DFT results

formula  symmetry  case  theory  calculated E$_g$ (direct) [eV]  expt.
Sc2SeTe2  -  sheet  PBEsol+SOC  0.768  -
ScGaB2N4  Amm2  -0.5% uniaxial strain along [010]  WC  2.008  -
silicon(IV) oxide (SiO$_2$)  P3$_1$21, No. 152  +3.6% biaxial strain parallel to (0001), zero out-of-plane strain  HSE06+D4  7.930  unstrained SiO2 (P42/mnm): optical gap = 8.75 eV (single crystal, 290 K, optical absorption threshold)
ordered Mg$_{0.25}$Zn$_{0.75}$O  P3m1, No. 156  -  PBE+D3(BJ)  1.127  Mg0.25Zn0.75O (alloy, wurtzite, P63mc): band gap = 3.8 eV (film, 300 K, optical absorption)